First-principles data

Formula & Space group & Case & Method & Remark & Result & lab value \\
\hline
rhombohedral MgSn$_{2}$As$_{2}$ & R-3m, no. 166 & - & PBEsol & - & electronic density of states near the Fermi level (within about 0.2 eV) 0.264 states/eV per atom; Voigt–Reuss–Hill shear modulus 28.99 GPa; VRH Young's modulus 73.81 GPa; c$_{11}$ 99.97 GPa; c$_{12}$ 38.95 GPa; c$_{13}$ 35.80 GPa & - \\
AlVNb2O8 & Cm & spins ferromagnetic & r²SCAN & - & formation energy from the elements -3.00 eV per atom & - \\
tetragonal BaYMn$_{4}$P$_{4}$ & P4/mmm, no. 123 & at 3 GPa & r²SCAN & - & electronic density of states near the Fermi level (within about 0.2 eV) 0.377 states/eV per atom; spin polarization around the Fermi energy -8.97 %; max. atomic spin moment m$_{s}$ 2.048 μB & - \\
tetragonal SrNiSn$_{2}$Ge & I4mm, no. 107 & - & PET-OMat-S (machine-learned potential) & - & formation energy from the elements -0.45 eV per atom & - \\
monoclinic NaHO & P21/m & - & SevenNet-0+D3(BJ) (machine-learned potential) & - & Voigt–Reuss–Hill shear modulus 18.17 GPa; VRH Young's modulus 44.75 GPa; Poisson's ratio ν$_{H}$ in the Hill approximation 0.232; v$_{L}$ (polycrystal) 4.865 km s⁻¹; shear sound speed (polycrystalline) 2.875 km s⁻¹; θ$_{D}$ from the mean sound velocity 439.1 K & - \\
orthorhombic MoReS$_{2}$Te$_{2}$ & Imm2, no. 44 & -1.6% biaxial strain in the (001) plane & rev-vdW-DF2 & - & computed bandgap energy 0.00 eV & - \\
monoclinic Ba$_{2}$Bi$_{2}$O$_{7}$ & C2/m, no. 12 & - & r²SCAN & - & CBM effective mass 0.62 m₀ & - \\
triclinic C$_{14}$H$_{14}$N$_{4}$O$_{6}$ & P-1, no. 2 & - & DD-RSH-CAM & - & computed E$_{g}$^dir 6.106 eV & - \\
KNp2Te6 & Immm & +2% biaxial strain in the (001) plane & r2SCAN+SOC & - & computed bandgap energy 0.00 eV & - \\
tetragonal BeMnTe$_{2}$ & I-42d, no. 122 & - & LDA & doubtful & CBM effective mass 2.34 m₀ & - \\
rutile-type silicon dioxide & - & - & PBEsol+D3(BJ) & - & direction-averaged optical dielectric constant 3.482; n$_{∞}$ (orientational average) 1.866; signed birefringence (n$_{ε}$ − n$_{ω}$) 0.049 & refractive index = 1.8 (stishovite), size of the birefringence = 0.027 (stishovite, at 589 nm); SiO2 (amorphous): electronic permittivity = 2.25 \\
tetragonal NbW$_{3}$Co$_{8}$ & P-4m2, no. 115 & - & optB86b-vdW & - & magnetization M 0.20 μ_B/atom & - \\
tetragonal CaScTl$_{6}$ & P4/mmm, no. 123 & - & PET-OMat-S (machine-learned potential) & - & average volume per atom 27.5 Å^3/atom & - \\
monoclinic TiPtRu$_{2}$ & P2$_{1}$/m, no. 11 & - & HSE06 & doubtful: it includes the strain energy of another functional's geometry & formation energy from the elements -0.53 eV per atom & - \\
Cu7Sn3 & C2/m & - & MACE-MPA-0 (machine-learned potential) & - & bulk modulus K 99 GPa & - \\
87R-silicon carbide & - & +2.4% biaxial strain in the (0001) plane & Tersoff (force field) & - & average volume per atom 10.8 Å^3/atom & unstrained SiC (R3m): volume = 10.35 Å³/atom (diffraction) \\
MnFeCo3PtNi2 & P2/m & +2.4% biaxial strain in the (001) plane & PET-OMat-S (machine-learned potential) & - & average volume per atom 12.2 Å^3/atom & - \\
orthorhombic Na$_{2}$CoS$_{2}$ & Ibam, no. 72 & - & rMS-RPBEl & doubtful: it includes the strain energy of another functional's geometry & formation energy from the elements -0.70 eV per atom & - \\
trigonal Mo$_{3}$Co$_{4}$Sn$_{2}$ & P-3m1, no. 164 & - & WC & - & electronic density of states near the Fermi level (within about 0.2 eV) 1.146 states/eV per atom; spin polarization around the Fermi energy -30.30 %; max. atomic spin moment m$_{s}$ 1.345 μB & - \\
monoclinic MnWCo$_{3}$ & Cc, no. 9 & - & HISS & - & magnetization M 1.47 μ_B/atom & - \\
LiZn2AlO4 & I-42m & - & PBEsol & - & θ$_{D}$ from the mean sound velocity 495.6 K & - \\
rhombohedral Be$_{2}$Zn$_{3}$S$_{5}$ & R3m, no. 160 & - & r²SCAN & - & harmonic mean of the directional hole effective masses 0.521 m₀ & - \\
trigonal CdTiN$_{2}$ & P3m1, no. 156 & on the lattice of ZnTiN2 & HSE06 & doubtful & CBM effective mass 0.79 m₀ & - \\
AlB2-type ScB2 & P6/mmm & - & MACE-MPA-0 (machine-learned potential) & - & formation energy from the elements -0.86 eV per atom & formation enthalpy = -63.3 kcal/mol, or -0.915 eV/atom (298 K) \\
tetragonal Sr$_{2}$PtAuAl$_{12}$ & I4/mmm, no. 139 & - & PBEsol & - & formation energy from the elements -0.40 eV per atom & - \\
Re3Se2Te4 & P-6m2 & - & LDA & - & magnetization M 0.00 μ_B/atom & - \\
tetragonal Co$_{4}$PtPd$_{2}$Ni$_{3}$ & P4mm, no. 99 & at 15 GPa & HSE06 & - & computed bandgap energy 0.00 eV & - \\
tetragonal Na$_{2}$HCl & P4/mmm, no. 123 & - & PBEsol & - & crystal density 1.772 g/cm3; avg. NN distance r$_{NN}$ 2.681 Å; a 3.796 Å; c-axis length 5.362 Å; avg. NN distance at the Na site (6 neighbors) 2.683 Å & - \\
CaLaPt2Si4 & Amm2 & on the lattice of CaLaNi2Si4 & HSE06 & - & electronic density of states near the Fermi level (within about 0.2 eV) 0.282 states/eV per atom & - \\
tetragonal MnCu$_{4}$S$_{5}$ & I-4, no. 82 & -1% biaxial strain in the (001) plane & HSE06 & - & computed bandgap energy 0.00 eV & - \\
orthorhombic ordered Ba$_{0.5}$Sr$_{0.5}$ZrO$_{3}$ & Amm2, no. 38 & +2% biaxial strain in the (100) plane & PBEsol & doubtful: the result may have an error that comes from the set-up or the analysis & harmonic mean of the directional hole effective masses 1.395 m₀ & - \\
tetragonal Li$_{8}$Ge & I4/mmm, no. 139 & - & PET-OMAD-S (machine-learned potential) & - & average volume per atom 17.4 Å^3/atom & - \\